Computed values

* In4Ga2Sb3As3 (space group P-4m2), ε_[110] = +3%, uniaxial: PET-OMAD-S (machine-learned potential) volume 29.6 Å^3/atom
* AlB2As3 (space group P-3m1), at a pressure of 1 GPa: PET-OMAD-S+D3(BJ) (machine-learned potential) volume 15.4 Å^3/atom
* Ga4TeSe2S (space group P3m1): PBE+D3 volume 25.6 Å^3/atom
* Pb2BiTaO6 (space group R-3), -1% uniaxial strain along [11-20]: MACE-MPA-0 (machine-learned potential) volume 15.6 Å^3/atom
* Ti-Nb compound Ti9Nb (space group P-6m2), ε_[0001] = +1.5%, uniaxial: DFT (r2SCAN) volume 17.5 Å^3/atom
* Nb-Ru-Co-Ni compound Nb3Ru6Co2Ni (space group Pmm2), at a pressure of 4 GPa: DFT (PBE) volume 13.7 Å^3/atom
* ZrSiO4 (space group R-3m): DFT-LDA volume 9.2 Å^3/atom [experiment: ZrSiO4 (I41/amd): volume 10.90 Å³/atom (diffraction)]
* Au (space group Fm-3m): PET-OMAD-S (machine-learned potential) volume 16.9 Å^3/atom [experiment: volume 16.96 Å³/atom (diffraction)]
* Cd5SSe4 (space group I-4m2): WC volume 28.0 Å^3/atom
* Heusler Ni2CuSn: DFT (r2SCAN) volume 12.9 Å^3/atom [experiment: volume 13.05 Å³/atom (diffraction)]
* Ta2O5 (tantalum oxide) (space group Cmcm): PBE+D3(BJ) volume 14.2 Å^3/atom [experiment: Ta2O5 (Pmmm): volume 12.73 Å³/atom (diffraction)]
* GeO2 (space group Ima2): PET-OMAD-S (machine-learned potential) volume 19.2 Å^3/atom [experiment: GeO2 (P42/mnm): volume 9.26 Å³/atom (diffraction)]
* Ba3SnS5 (barium tin sulfide) (space group I4/mcm), (001) biaxial strain, ε = +3%: DFT (PBEsol) volume 28.8 Å^3/atom
* HgIn2Se4 (mercury indium selenide) (space group I-4), (001) biaxial strain, ε = +1.5%: DFT (r2SCAN) volume 29.8 Å^3/atom [experiment: unstrained HgIn2Se4 (I-4): volume 28.00 Å³/atom (diffraction)]
* Cd3Se2Te (space group P3m1): DFT (r2SCAN) volume 30.9 Å^3/atom
* TiVGe2 (titanium vanadium germanide) (space group Pmm2): WC volume 15.0 Å^3/atom
* YIn2Cu3O6 (yttrium indium copper oxide) (space group C2/m): MACE-MPA-0+D3(BJ) (machine-learned potential) volume 14.6 Å^3/atom
* Fe2CrO4 (iron chromium oxide) (space group Imma): DFT (PBEsol) volume 10.0 Å^3/atom
* PtCoO2 (space group R-3m): DFT (PBEsol) volume 10.1 Å^3/atom
* Au-Cu-Ga compound AuCuGa4 (space group Pmn2_1): PET-OMat-S (machine-learned potential) volume 17.3 Å^3/atom
* Y-Mg compound YMg2 (space group P6_3/mmc): DFT (PBE) volume 26.0 Å^3/atom [experiment: volume 25.47 Å³/atom (diffraction)]
* MgZnSn2O6 (space group R3): rigid-ion Morse (force field) volume 11.3 Å^3/atom
* SnO (tin oxide) (space group Fm-3m): rev-vdW-DF2 volume 16.5 Å^3/atom [experiment: SnO (P4/nmm): volume 18.13 Å³/atom (296 K, diffraction)]
* Sb2Se3 (space group Pnma), ε_[001] = -1.5%, uniaxial: PBE+D3(BJ) volume 26.2 Å^3/atom [experiment: unstrained Sb2Se3 (Pnma): volume 26.92 Å³/atom (diffraction)]